Calculated properties

As measured, MgS (Fm-3m) has a volume of 17.61 Å³/atom (diffraction).
Q: What does AM05 give for rocksalt MgS in Fm-3m?
A: The volume is 17.5 Å³ per atom.